Compound, Symmetry, System, expt., Theory, Remark, Result
CsSnS₃ (cesium tin sulfide), "P1̄, triclinic", -, band gap 2.44 eV (triclinic), PBE0, -, computed Eg^dir 3.620 eV
andalusite (Al₂SiO₅), -, sheared by +3.6% between the [100] and [001] axes, "unstrained Al2SiO5 (andalusite, Pnnm): band gap 9.2 eV (300 K, normal-incidence specular reflectance)", LAK, -, computed Eg^dir 5.511 eV
Zr4IrRh3As4, P-43m, -, -, r2SCAN meta-GGA, -, computed Eg^dir 1.350 eV
Sc₂VAsO₈, "I4̄, tetragonal", +1% axial strain in the [001] direction, -, HSE06 hybrid DFT, -, computed Eg^dir 4.372 eV; ΔE vs. the undeformed cell 0.472 meV atom⁻¹; uniaxial stress σ (positive in tension) 1.726 GPa
K₂TaNbO₆ (potassium tantalum niobium oxide), "Cm, monoclinic", -, -, evGW0@r²SCAN, -, computed Eg^dir 4.013 eV
RbAsBr₄, "C2, monoclinic", -, -, HSE06 hybrid DFT, -, computed Eg^dir 3.269 eV
YbH₄As₂, "I4₁/amd, tetragonal", -, -, DD-r²SCANH, 4f levels left out, computed Eg^dir 3.405 eV
coronene (C₂₄H₁₂), -, at 1 gigapascals, "C24H12 (P21/c): optical gap 2.8 eV (film, 100 nm, electron energy-loss spectroscopy)", rev-vdW-DF2, -, computed Eg^dir 2.409 eV
Rb₂SrSn₂Se₄ (rubidium strontium tin selenide), "C2/m, monoclinic", -, -, DFT (PBEsol), -, computed Eg^dir 0.753 eV
FeGaO₄ (iron gallium oxide), "I4₁md, tetragonal", under biaxial strain of +1.6% in the (001) plane, -, HSE06 hybrid DFT, -, computed Eg^dir 1.105 eV; largest on-site spin moment 2.648 μ_B
delta-GaSe, P63mc, +2.4% shear strain between [11-20] and [0001], "GaSe (P63mc): band gap 2.3 eV (film, 3 layers, 77 K, scanning tunnelling spectroscopy)", rev-vdW-DF2, -, computed Eg^dir 0.677 eV
InGa₃Te₂Se₂, "Cm, monoclinic", -1% axial strain in the [010] direction, -, HSE06+D3, -, computed Eg^dir 1.076 eV; ΔE vs. the undeformed cell 0.730 meV atom⁻¹; uniaxial stress σ (positive in tension) -0.707 GPa
MgCd₂ZnTe₄ (magnesium cadmium zinc telluride), "P3m1, trigonal", -, -, HSE06 hybrid DFT, -, computed Eg^dir 1.872 eV
Al₃BN₄, "R3m, rhombohedral", -, -, HSE06 hybrid DFT, -, computed Eg^dir 5.125 eV; hole conductivity effective mass (directional harmonic mean) 0.692 m0
Hg₃Zn₂S₅ (mercury zinc sulfide), "Cm, monoclinic", using the Hg₃Zn₂Se₅ cell parameters, -, HSE06 hybrid DFT, -, computed Eg^dir 0.951 eV
Ge₃Si, "P2₁/m, monoclinic", -, -, HSE06 hybrid DFT, -, computed Eg^dir 0.576 eV
Bi₂MoO₆ (bismuth molybdenum oxide), "I4̄2m, tetragonal", -, -, evGW0@r²SCAN, -, computed Eg^dir 3.958 eV
cadmium indium oxide, "R3m, rhombohedral", using the CdGa₂O₄ cell parameters, -, WC, -, computed Eg^dir 0.865 eV
C₃₂H₃₄N₂O₂S₂, "P1̄, triclinic", at 3 gigapascals, -, DD-PBE0, -, computed Eg^dir 2.176 eV
lanthanum pyrosilicate, "P2₁, monoclinic", -, -, SCAN+rVV10, -, computed Eg^dir 4.062 eV
stannite copper cadmium tin selenide, "I4̄2m, tetragonal", -, band gap 0.96 eV, HSE06 hybrid DFT, -, computed Eg^dir 0.632 eV
Pb₂Mg₂SeTe₃, "P4̄m2, tetragonal", -, -, r2SCAN meta-GGA, -, computed Eg^dir 1.308 eV
Cs2InBiI6, R3, -, -, LC-ωPBE, -, computed Eg^dir 6.723 eV
cadmium metaborate, "I4/m, tetragonal", "under uniaxial strain of -3.6% in the [001] direction, other dimensions fixed", -, evGW@r²SCAN, -, computed Eg^dir 6.564 eV